{"compound": "Fe₃VZr₂", "space_group": "R3̄m", "system": "uud spin arrangement", "method": "PBEsol", "lattice constant a [Å]": 5.072, "lattice parameter c [Å]": 11.20, "volumetric mass density [g/cm^3]": 8.005, "mean NN distance [Å]": 2.493}
{"compound": "cubic TlBr", "space_group": "Pm3̄m", "method": "MS0", "mean atomic volume [Å^3/atom]": 32, "lab value": "volume 31.52 Å³/atom (diffraction)"}
{"compound": "CdGa4Sb4Se", "space_group": "Cm", "method": "r2SCAN", "electron band mass [mₑ]": 0.03}
{"compound": "CrZrMg₂N₄", "space_group": "P2/m", "method": "r2SCAN", "mean atomic volume [Å^3/atom]": 10}
{"compound": "FeLi₆O₄", "space_group": "P1", "method": "PBE+U", "mean atomic volume [Å^3/atom]": 10}
{"compound": "C₄MnNTe₅", "space_group": "C2/c", "method": "HSE06+D3(BJ)", "calculated band gap Eg [eV]": 0.0}
{"compound": "CV₂", "space_group": "P3̄m1", "system": "+1% biaxial strain parallel to (112̄0)", "method": "PBEsol", "D(E) averaged from about 0.2 eV below to about 0.2 eV above EF [states/eV per atom]": 0.527, "⟨vF⟩ [10⁵ m/s]": 2.095, "total energy per atom referenced to zero strain [meV per atom]": 3.299, "average of the two in-plane principal stresses (tension taken as positive) [GPa]": 4.944}
{"compound": "Mg2IrO4", "space_group": "P2/m", "method": "HSE06", "remark": "doubtful", "calculated band gap Eg [eV]": 0.7}
{"compound": "Lu4Sc2RhO12", "space_group": "P1", "method": "HSE12s", "largest single-site spin moment (m_max) [μ_B]": 1.551}
{"compound": "RuMn₃Cr₄", "space_group": "Pmmm", "method": "LDA", "remark": "doubtful: it includes the strain energy of another functional's geometry", "formation energy [eV/atom]": 0.1}
{"compound": "RhIn2", "space_group": "Fm-3m", "method": "HSE06", "D(E) averaged from about 0.2 eV below to about 0.2 eV above EF [states/eV per atom]": 0.415, "⟨vF⟩ [10⁵ m/s]": 10.73}
{"compound": "HfPb₂O₄", "space_group": "I4/mmm", "system": "pressure: 12 GPa", "method": "evGW0@PBEsol", "calculated smallest valence-to-conduction band gap at the same k-point [eV]": 2.388}
{"compound": "AgCd2GaSe4", "space_group": "Cm", "system": "+2% biaxial strain in the (010) plane", "method": "r2SCAN+D3(BJ)", "calculated band gap Eg [eV]": 0.0, "lab value": "unstrained AgCd2GaSe4 (Pmn21): band gap 1.7 eV (293 K, optical absorption edge)"}
{"compound": "CdZn₄La₆Si", "space_group": "Cmmm", "method": "PBEsol", "remark": "without LO-TO splitting", "highest Γ-point phonon frequency [cm⁻¹]": 234}
{"compound": "cubic perovskite MnKCl₃", "system": "-1% biaxial strain parallel to (111)", "method": "PBEsol", "mean atomic volume [Å^3/atom]": 24}
{"compound": "tetragonal Lu₂Ge₂O₇", "method": "r2SCAN", "formation energy [eV/atom]": -2.8}
{"compound": "NaYSSe", "space_group": "R3m", "method": "AM05", "electron band mass [mₑ]": 0.53}
{"compound": "Al₆IrY", "space_group": "P4/mmm", "method": "PBEsol", "D(E) averaged from about 0.2 eV below to about 0.2 eV above EF [states/eV per atom]": 0.353}
{"compound": "Cu6MnO8", "space_group": "Fm-3m", "method": "PBEsol", "total magnetic moment per atom [μB per atom]": 0.1}
{"compound": "RuGdGe₂", "space_group": "P2₁/m", "method": "PBEsol+DMFT", "max. long-lived d moment (PM state) [μ_B]": 0.062, "instantaneous d-shell moment (maximum over sites) [μ_B]": 1.445, "quasiparticle mass enhancement": 1.043}
{"compound": "HgAuHf₄C₂", "space_group": "P6̄m2", "method": "TM", "mean atomic volume [Å^3/atom]": 16}
{"compound": "4H-GaSe", "system": "+3.6% [112̄0]/[0001] shear strain", "method": "rev-vdW-DF2", "calculated smallest valence-to-conduction band gap at the same k-point [eV]": 0.671, "lab value": "GaSe (P63mc): band gap 3.5 eV (film, 1 layer, 77 K, scanning tunnelling spectroscopy)"}
{"compound": "Pt₄Ru₄Mo₄W₃Ta", "space_group": "Immm", "system": "-4.5% biaxial strain parallel to (001)", "method": "HSE06", "calculated band gap Eg [eV]": 0.0}
{"compound": "Pt7Cu", "space_group": "Fm-3m", "system": "+1% biaxial strain in the (001) plane", "method": "r2SCAN", "mean atomic volume [Å^3/atom]": 15, "lab value": "unstrained Pt7Cu (Fm-3m): volume 14.77 Å³/atom (diffraction)"}
{"compound": "Sr₁₂Si₃GeO₄", "space_group": "Pm", "method": "r2SCAN", "electron band mass [mₑ]": 0.19}
{"compound": "Zr₅Se₆Te₄", "space_group": "P3̄m1", "system": "+0.5% biaxial strain parallel to (0001)", "method": "r2SCAN+rVV10", "out-of-plane strain normal to (0001) [%]": -0.317}
{"compound": "Mo3Se4Te2", "space_group": "P3m1", "system": "at 4 GPa", "method": "r2SCAN+D3(BJ)", "mean atomic volume [Å^3/atom]": 21}
{"compound": "zircon-type VBiO₄", "method": "r2SCAN", "hole conductivity effective mass (directional harmonic mean) [mₑ]": 0.770}
{"compound": "Ga₂MgO₄", "space_group": "Pnma", "system": "+1.12% [100]/[010] shear strain", "method": "r2SCAN", "remark": "doubtful", "hole conductivity effective mass (directional harmonic mean) [mₑ]": 2.629}
{"compound": "Sn₂STe", "space_group": "P4/mmm", "method": "SCAN+rVV10", "mean atomic volume [Å^3/atom]": 28}
{"compound": "Pt₂S₃", "space_group": "R3̄m", "system": "pressure: 1.5 GPa", "method": "MVS", "calculated band gap Eg [eV]": 0.0}
{"compound": "V₃GeC", "space_group": "Cmcm", "method": "PBEsol", "D(E) averaged from about 0.2 eV below to about 0.2 eV above EF [states/eV per atom]": 0.642}